Calculated properties

formula; symmetry; case; method; mean atomic volume [Å3/atom]; observed
hexagonal Ti₂SnN; P6₃/mmc; -; DFT-r2SCAN; 14; -
MoSi2-type Ti₂Pd; I4/mmm; ε_[001] = +1%, uniaxial; DFT-r2SCAN; 16; unstrained Ti2Pd (I4/mmm): volume 16.00 Å³/atom (diffraction)
orthorhombic V₁₅Fe; Cmmm; at p = 8 GPa; DFT-r2SCAN; 13; -
monoclinic Si₄AsN₃O₂; Cc; P1 configuration, 31% heteroatomic pairs; MACE-MPA-0 (machine-learned potential); 14; -
tetragonal Au₂LiSb; P4/mmm; -; DFT-PBEsol; 18; -
monoclinic SnSeTe; P2₁/m; -; r²SCAN+D3(BJ); 29; -
cubic LiLuRhSb; F4̄3m; -; DFT-r2SCAN; 17; -
Heusler Co₂MnGa; Fm3̄m; -; DFT-PBEsol; 11; -
orthorhombic Co₆CuNi₅; Immm; -; MACE-MPA-0 (machine-learned potential); 11; -
rhombohedral SnGe₁₂Si; R3m; at p = 6 GPa; PET-OMAD-S (machine-learned potential); 22; -
monoclinic Ga₃AlN₂As₂; Pm; -; MACE-MPA-0 (machine-learned potential); 17; -
orthorhombic Mn₅Ru; Amm2; -; DFT-r2SCAN; 11; -